With PBE0@PBE, we obtain for tetragonal ordered In$_{0.5}$Ga$_{0.5}$N [#115] a calculated band gap of 1.97 eV. Measurements on In0.5Ga0.5N (alloy, wurtzite, P63mc) find a band gap of 1.75 eV (film, 295 K, optical absorption). With PBE+D3(BJ), we obtain for hexagonal MoNbS$_{8}$Ti$_{2}$ [#187] (at the lattice parameters of NbW$_{2}$MoS$_{8}$) a calculated band gap of 0.00 eV. Calculations on tetragonal KLaO$_{6}$Sn$_{2}$ [#123] (uniaxial strain ε = -1.5% along [001]) with HSE06@PBE yield a calculated band gap of 3.31 eV. With LDA, we obtain for spinel N$_{4}$Si$_{3}$ (+1.5% (001) biaxial strain, out-of-plane dimension fixed) a calculated band gap of 3.01 eV. When unstrained N4Si3 (γ, spinel, Fd-3m) is measured, the band gap is 5.05 eV. Calculations on rhombohedral Al$_{2}$BaHfO$_{6}$ [#155] with HSE06@PBE yield a calculated band gap of 5.04 eV. Calculations on rhombohedral GaIn$_{2}$O$_{6}$Sc [#146] (uniaxial strain ε = -0.8% along [11$\bar{2}$0]) with HSE06 yield a calculated band gap of 4.26 eV. With PBEsol, we obtain for tetragonal ordered Ba$_{0.5}$Sr$_{0.5}$TiO$_{3}$ [#123] (+1.2% isotropic strain within the (100) plane) a calculated band gap of 1.73 eV. As measured, Ba0.5Sr0.5TiO3 (alloy, Pm-3m) has a band gap of 3.46 eV (film, optical absorption edge). Calculations on SiGeP2O [P2_1] (+1% biaxial strain in the (010) plane) with HSE06@PBE yield a calculated band gap of 2.07 eV. With PBE0, we obtain for TiO2 [Fd-3m] (-2.25% biaxial strain in the (110) plane, other dimensions held) a calculated band gap of 5.89 eV. In the lab, unstrained TiO2 (phase not stated) shows a band gap of 3.2 eV. With PBEsol, we obtain for tetragonal AlBiLa$_{2}$O$_{6}$ [#123] (under 3 GPa) a calculated band gap of 0.00 eV. With PBE, we obtain for Co4GeSi3 [R3] (+0.75% biaxial strain in the (0001) plane) a calculated band gap of 0.00 eV. Calculations on zinc-blende Si$_{0.5}$Ge$_{0.5}$ with HSEsol yield a calculated band gap of 1.12 eV. In the lab, Si0.5Ge0.5 (alloy, amorphous) shows an optical gap of 1.45 eV (film, hydrogenated a-Si,Ge:H, about 50 at.% Ge, glow discharge, Tauc plot). With HSE06@PBE, we obtain for monoclinic ordered Sn$_{0.5}$Si$_{0.5}$O$_{2}$ [#14] (uniaxial strain ε = +2% along [100]) a calculated band gap of 3.87 eV. Calculations on monoclinic Ni$_{3}$Sb$_{2}$Sn$_{2}$ [#12] with r2SCAN yield a calculated band gap of 0.00 eV. Calculations on cubic AuLiScSn [#216] with PBEsol yield a calculated band gap of 0.00 eV. Calculations on rhombohedral BaMgS$_{2}$ [#166] with PBE yield a calculated band gap of 1.96 eV.